| compound | space group | case | functional | remark | result | lab value |
|---|---|---|---|---|---|---|
| CaOsO2Te | P4/mmm, tetragonal | - | RPBE | - | density of states within about 0.2 eV of the Fermi level 0.472 states/eV per atom; largest spin moment on one atom 0.000 μB | - |
| AlGaNAs | Pmm2, orthorhombic | - | WC | - | density of states within about 0.2 eV of the Fermi level 0.166 states/eV per atom; mean Fermi velocity 4.782 10⁵ m/s | - |
| ZrTiSi4 | Amm2, orthorhombic | +1% biaxial strain in the (001) plane | PW91 | - | density of states within about 0.2 eV of the Fermi level 0.243 states/eV per atom | - |
| rock-salt GaP | - | at 1.5 GPa | vdW-DF-cx | - | density of states within about 0.2 eV of the Fermi level 0.516 states/eV per atom; mean Fermi velocity 8.517 10⁵ m/s | - |
| NiZnSn8 | C222, orthorhombic | +1.5% biaxial strain in the (100) plane, other dimensions held | GGA-PBE | - | density of states within about 0.2 eV of the Fermi level 0.508 states/eV per atom; energy relative to the unstrained cell 3.742 meV/atom; mean in-plane stress, positive in tension 1.548 GPa | - |
| MgSnO2 | P-6m2 | on the lattice of MgZnO2 | GGA-PBEsol | - | density of states within about 0.2 eV of the Fermi level 0.184 states/eV per atom; mean Fermi velocity 3.980 10⁵ m/s; elastic constant C11 214.2 GPa; elastic constant C12 490.8 GPa; elastic constant C13 152.2 GPa; elastic constant C33 500.2 GPa | - |
| Si5C3Ge2 | P3m1, trigonal | - | GGA-PBE | - | density of states within about 0.2 eV of the Fermi level 0.212 states/eV per atom | - |
| double perovskite Ba2CoMoO6 | - | - | PBEsol+U | - | density of states within about 0.2 eV of the Fermi level 0.457 states/eV per atom; spin polarisation near the Fermi level -100 %; largest spin moment on one atom 2.721 μB | ordered moment = 2 μB (for Co, 4 K, neutron diffraction) |
| WMnB8 | P2/m, monoclinic | on the lattice of CrMnB8 | WC | - | density of states within about 0.2 eV of the Fermi level 0.173 states/eV per atom; spin polarisation near the Fermi level 19.33 %; largest spin moment on one atom 0.553 μB | - |
| SnSi7 | P3m1, trigonal | +3.6% uniaxial strain along [0001] | GFN1-xTB (tight binding) | - | density of states within about 0.2 eV of the Fermi level 0.187 states/eV per atom; energy relative to the unstrained cell 12.78 meV/atom; uniaxial stress, positive in tension 4.545 GPa | - |
| Ge3C2 | Imm2, orthorhombic | on the lattice of Si3C2 | LDA | - | density of states within about 0.2 eV of the Fermi level 0.121 states/eV per atom | - |
| BaZrTe3 | P63/mmc, hexagonal | - | optB86b-vdW | - | density of states within about 0.2 eV of the Fermi level 0.395 states/eV per atom | - |
| NbWS2Se2 | Cm, monoclinic | - | rev-vdW-DF2 | - | density of states within about 0.2 eV of the Fermi level 0.516 states/eV per atom | - |
| GaNbO2Se2 | Cmmm, orthorhombic | - | GGA-PBE | doubtful | density of states within about 0.2 eV of the Fermi level 0.110 states/eV per atom | - |
| GeSiCSn | P3m1, trigonal | - | optB88-vdW | - | density of states within about 0.2 eV of the Fermi level 0.043 states/eV per atom | - |
| Mn3InN | Pm-3m, cubic | - | GGA-PBEsol | - | density of states within about 0.2 eV of the Fermi level 0.806 states/eV per atom; spin polarisation near the Fermi level -29.20 %; largest spin moment on one atom 0.996 μB | - |